DFT results

ZnO (110) surface (P4_2/mnm, No. 136), 17.6 Å slab
functional: r2SCAN
mean nearest-neighbour (NN) spacing: 1.916 Å
vertical distance between the film's topmost and bottommost nuclei: 15.40 Å
shortest interatomic distance: 1.815 Å

In3GaP4 (R3m), Si substituting for Ga, 1 in 4
functional: PBE
energy of substitution: 1.2 eV

AlN, (0001) slab, thickness of about 15 Å, with substitution of the outermost Al by Sc
functional: PBEsol
ionization potential: 3.6 eV

vacancy-ordered double perovskite PtCs2Br6 (Fm-3m, No. 225)
functional: PET-OMat-S (machine-learned potential)
volume: 38 Å^3/atom

SiO2, (0001) film, about 7 Å thick, with S for the outermost O
functional: PBEsol+D3(BJ)
calculated E_g: 3.3 eV

rock-salt BaTe (Fm-3m), (110) surface, 5.0 Å film
functional: PBE
mean nearest-neighbour (NN) spacing: 3.324 Å
vertical distance between the film's topmost and bottommost nuclei: 2.482 Å
shortest interatomic distance: 3.324 Å

Au2CaO4 (I4_1/a, No. 88)
functional: revPBE
volume: 14 Å^3/atom
expt.: volume 12.86 Å³/atom (diffraction)

AlScO3 (11-20) surface (R3c, No. 161), 7.7 Å slab
functional: PBE
γ_surf: 1.4 J m⁻²